First-principles data

Calculations on intermetallic TaPtAl [F-43m] with RPA@r2SCAN yield a formation energy of -0.7 eV per atom.

Calculations on SrLaPt2Ga2 [P-3m1] with r2SCAN yield a formation energy of -1.0 eV per atom.

Calculations on NaLiMg2B2N4 [C222] with r2SCAN yield a formation energy of -0.9 eV per atom.

Calculations on B2NP [P-4m2] with PBEsol yield a formation energy of -0.4 eV per atom.

Calculations on HfVAl2 [P4/mmm] with LDA yield a formation energy of -0.2 eV per atom.

Calculations on Zn2Hg3STe4 [Cm] with SG4 yield a formation energy of -0.2 eV per atom.

Calculations on PtTeBr2 [P2_1/m] with rev-vdW-DF2 yield a formation energy of -0.5 eV per atom.

With optB88-vdW, we obtain for KGaTe2 [I4/mcm] (remark: doubtful: it includes the strain energy of another functional's geometry) a formation energy of -0.7 eV per atom.

With LAK, we obtain for chalcopyrite CuBSe2 [I-42d] (remark: doubtful: it includes the strain energy of another functional's geometry) a formation energy of -0.2 eV per atom.

With LDA, we obtain for MgGa2Se2Te2 [C2] a formation energy of -0.6 eV per atom.

Calculations on SnGe2O6 [P-31m] with r2SCAN yield a formation energy of -1.8 eV per atom.

Calculations on intermetallic Hf2RhZn [P4/mmm] with PET-OMAD-S (machine-learned potential) yield a formation energy of -0.5 eV per atom.

With r2SCAN, we obtain for intermetallic Zr2TiZn [P4/mmm] (remark: doubtful: it relaxed to a cell whose proportions differ from the given one's by over 8%) a formation energy of -0.1 eV per atom.

Calculations on the yttrium niobium oxide YNbO4 [P2/c] with PBEsol yield a formation energy of -3.3 eV per atom.

With PBEsol, we obtain for CoRuPd4Al6 [I4/mmm] a formation energy of -0.8 eV per atom.

With MS-PBEl, we obtain for the indium niobium oxide InNbO4 [C2/m] (remark: doubtful: it includes the strain energy of another functional's geometry) a formation energy of -2.2 eV per atom.

With r2SCAN, we obtain for the indium gallium antimonide In3GaSb4 [I-42m] a formation energy of -0.2 eV per atom.

With r2SCAN+rVV10, we obtain for intermetallic CaAu2Sn2 [I4/mmm] a formation energy of -0.5 eV per atom.

With mBEEF, we obtain for PbMgSnTe3 [Imm2] a formation energy of -0.5 eV per atom.

Calculations on KNbO3 [P4mm] with PBEsol yield a formation energy of -2.6 eV per atom. In experiments on KNbO3 (orthorhombic perovskite, Amm2), the formation enthalpy is -1336 kJ/mol (powder, 298 K, oxide melt solution calorimetry with thermochemical cycle).

With WC, we obtain for TlCu3SeS [C2/m] (remark: doubtful: it includes the strain energy of another functional's geometry) a formation energy of -0.2 eV per atom.

Calculations on the potassium zinc antimonide KZnSb [P4/nmm] with PET-OMAD-S (machine-learned potential) yield a formation energy of -0.4 eV per atom.

Calculations on RbSnTe2F [P2_1/m] with r2SCAN yield a formation energy of -1.3 eV per atom.

Calculations on the scandium zirconium vanadium arsenide ScZrV2As2 [I4mm] with PBEsol yield a formation energy of -0.9 eV per atom.